PbI2 (P-3m1): calculated and measured properties

Cohesive energy
- calculated, PBE: 2.53 eV/atom
- expt.: 2.02 eV per atom (heats of formation)
- expt.: 140.5 kcal/mol, or 2.031 eV per atom (298 K)
- expt.: 139.7 kcal/mol, or 2.019 eV per atom

Volume
- calculated, HSE06+D3: 40.18 Å³/atom
- calculated, LDA: 39.13 Å³/atom
- calculated, PBE: 49.45 Å³/atom
- expt.: 41.79 Å³/atom (diffraction)

Density
- calculated, HSE06+D3: 6.35 g/cm³
- calculated, LDA: 6.52 g/cm³
- calculated, PBE: 5.16 g/cm³
- expt.: 6.211 g/cm³ (CdI2 type, X-ray density)

Electronic dielectric constant
- calculated, LDA: 7.02
- expt.: 6.1 (2H, in the basal plane)
- expt.: 5.9 (2H, along c)

Formation energy
- calculated, PBE: -0.674 eV/atom
- calculated, LDA: -0.586 eV/atom
- calculated, HSE06+D3: -0.673 eV/atom
- expt.: -42 kcal/mol, or -0.607 eV/atom (formation enthalpy, 298 K)

Static dielectric constant
- calculated, LDA: 16.9
- expt.: 20.8 (at 0.5 to 1 MHz)